Computed values

Formula; Symmetry; Case; Theory; Remark; Result; expt.
Ge3STe2; P-3m1; -; PBE; -; mh* (harmonic average over directions) 0.033 m₀; -
hexagonal diamond silicon; -; -1% biaxial strain in the (10-10) plane; HSE06@PBE; -; calculated energy band gap 0.82 eV; unstrained Si (4-layer polytype, P63/mmc): band gap = 1.2 eV (optical transmission)
L10 CoNi; P4/mmm; -; PBEsol; -; mean atomic volume 10.4 Å³ per atom; -
In2GaP2As; Imm2; -; PBE; -; mean atomic volume 25.5 Å³ per atom; -
HfZr2S6; P-3m1; -; rev-vdW-DF2; without LO-TO splitting; top zone-centre optical mode 345 1/cm; -
WMoNi2; Pmm2; -0.8% biaxial strain in the (100) plane; LDA; -; DOS within ~0.2 eV of EF 0.847 states/eV per atom; -
Fe2PtNi; Pmmm; -; r²SCAN; -; "D_calc 12.02 g/cm³; mean nearest-neighbor separation 2.512 Å; length of lattice vector a 2.662 Å; unit cell dimension b 3.627 Å; c-axis length 5.230 Å; mean distance between the iron site and the 12 closest atoms 2.615 Å"; -
RuFeAl2; P4/mmm; -; PBEsol; doubtful; magnetic moment per atom 0.22 Bohr magnetons per atom; -
Pt2NiAg2Cu7; Pmmm; -; PBEsol; -; maximum distance from Ag to its first-shell neighbors 2.740 Å; -
LiBiO3 (lithium bismuthate); R-3c; -; PBEsol; doubtful; mh* (harmonic average over directions) 2.628 m₀; -
InAlP2; P-4m2; -; PBEsol; without LO-TO splitting; top zone-centre optical mode 413 1/cm; -
rutile germanium dioxide; -; -1% uniaxial strain along [001]; PBEsol; -; mean transverse strain ε_trans 0.365 %; -
Ge4Si5C5; Cm; -1.2% uniaxial strain along [100]; PET-OMat-S (machine-learned potential); -; "strain energy 0.844 meV atom⁻¹; uniaxial normal stress (compression negative) -1.659 GPa"; -
YScAlN3; Amm2; at 4 GPa; PBE0; -; calculated energy band gap 2.20 eV; -
AuBr (gold(I) bromide); I41/amd; at 2 GPa; r²SCAN; -; effective mass of electrons 0.69 m₀; -
C15 GdRh2; -; -; r²SCAN; -; calculated energy band gap 0.00 eV; -
paraelectric LiNbO3; R-3c; -; r²SCAN; doubtful: it includes the strain energy of another functional's geometry; ΔHf -2.68 eV/atom; LiNbO3 (hexagonal, R3c): formation enthalpy = -1365.2 kJ/mol (298 K)
TiCo2Hg; Fm-3m; on the lattice of TiCo2Sn; PBE; -; "mean Fermi velocity ⟨vF⟩ 2.706 10⁵ m/s; G_VRH 45.54 GPa; polycrystalline Young's modulus (Hill) 124.7 GPa; C11 194.4 GPa; C12 141.2 GPa; C44 65.23 GPa"; -
Hg3PSb; Pmm2; -; PBE; -; ΔHf 0.24 eV/atom; -
GeSc2Se2Te2; P1; -; optB88-vdW; doubtful: it includes the strain energy of another functional's geometry; ΔHf -0.99 eV/atom; -
beta-Pd3Mg; Pm-3m; -; r²SCAN; -; "DOS within ~0.2 eV of EF 0.872 states/eV per atom; mean Fermi velocity ⟨vF⟩ 3.362 10⁵ m/s"; -
ZnPbS2; P4mm; -; WC; -; "DOS within ~0.2 eV of EF 0.151 states/eV per atom; mean Fermi velocity ⟨vF⟩ 4.787 10⁵ m/s"; -
WMo3Te8; Pm; -; PBE+rVV10L; -; ΔHf -0.20 eV/atom; -
monoclinic InSe; C2/m; -; PBEsol+D3(BJ); -; mh* (harmonic average over directions) 0.269 m₀; InSe (hexagonal): hole mass = 0.5 m_e (in the basal plane)
Na2AgNiF6; P21/c; -; PBE+U; -; ΔHf -2.33 eV/atom; -
SrMg2CdH8; P-3m1; -; PBE; doubtful; "D_calc 2.864 g/cm³; length of lattice vector a 5.204 Å; c-axis length 6.345 Å"; -
Bi2O3; Fd-3m; -; LDA; -; "G_VRH 21.78 GPa; polycrystalline Young's modulus (Hill) 57.54 GPa; C11 73.17 GPa; C12 43.77 GPa; C44 28.35 GPa"; Bi2O3 (β (tetragonal)): Young's modulus = 90 GPa (490 nm film on fused quartz, (021) oriented, nanoindentation)
MgZnO2; R3m; -; PBE; -; mean atomic volume 12.4 Å³ per atom; -
LiCoOSe; R3m; -; LDA; -; effective mass of electrons 1.87 m₀; -
Co3Ni; P2/m; +1% uniaxial strain along [001]; MACE-MPA-0 (machine-learned potential); -; mean atomic volume 11.0 Å³ per atom; -
Pb2ZrTiO6 (PZT 50/50); Amm2; -; HSE06; -; calculated energy band gap 3.88 eV; -
Ta (tantalum); Im-3m; at 5 GPa; AM05; -; calculated energy band gap 0.00 eV; Ta (Im-3m) at ambient pressure: band gap = 0 eV (a metal, no gap)